{"formula": "trigonal LiSc₇B₈O₄", "sg": "P3̄m1", "xc": "r²SCAN", "formation energy [eV/atom]": -1.81}
{"formula": "tetragonal Mn₅SiB₂", "sg": "I4/mcm", "xc": "r²SCAN", "formation energy [eV/atom]": -0.35}
{"formula": "Li3Y13O10N6", "sg": "P4/mmm", "xc": "r²SCAN", "formation energy [eV/atom]": -2.70}
{"formula": "tetragonal Ru₄GaGe₃", "sg": "P4/mmm", "xc": "r²SCAN+rVV10", "formation energy [eV/atom]": -0.30}
{"formula": "orthorhombic AlTeBr", "sg": "Pnnm", "xc": "r²SCAN+rVV10", "formation energy [eV/atom]": -0.87}
{"formula": "tetragonal ZnBi₂", "sg": "P4₁2₁2", "xc": "HSE06", "formation energy [eV/atom]": 0.07}
{"formula": "Si5As2", "sg": "C2/m", "xc": "r²SCAN", "formation energy [eV/atom]": -0.04}
{"formula": "hexagonal ordered Rb₀.₅Na₀.₅MoO₂", "sg": "P6₃/mmc", "xc": "r²SCAN+U", "formation energy [eV/atom]": -1.90}
{"formula": "Bi6CdTe4", "sg": "P3m1", "xc": "r²SCAN+rVV10", "formation energy [eV/atom]": -0.19}
{"formula": "tetragonal LiThRh₂", "sg": "P4/mmm", "xc": "PBEsol", "formation energy [eV/atom]": -0.66}
{"formula": "hexagonal Ho₅In₃Al", "sg": "P6₃/mcm", "xc": "PBEsol", "formation energy [eV/atom]": -0.45}
{"formula": "tetragonal GeP", "xc": "r²SCAN", "formation energy [eV/atom]": 0.08, "experimental value": "GeP (C2/m): formation enthalpy = -21 kJ/mol, or -0.109 eV/atom (298.15 K)"}
{"formula": "rhombohedral BP", "sg": "R3m", "xc": "HSE06", "formation energy [eV/atom]": -0.49, "experimental value": "BP (F-43m): formation enthalpy = -115 kJ/mol (give or take 0.024, from β-rhombohedral boron and white phosphorus, at 298 K, by fluorine combustion calorimetry)"}
{"formula": "orthorhombic WRu₂", "sg": "Pnma", "xc": "r²SCAN", "formation energy [eV/atom]": 0.03}
{"formula": "rhombohedral RbZn₂InO₄", "sg": "R3̄m", "xc": "HSE06", "formation energy [eV/atom]": -1.50}
{"formula": "AuGaS2", "sg": "Fdd2", "xc": "r²SCANh", "formation energy [eV/atom]": -0.50}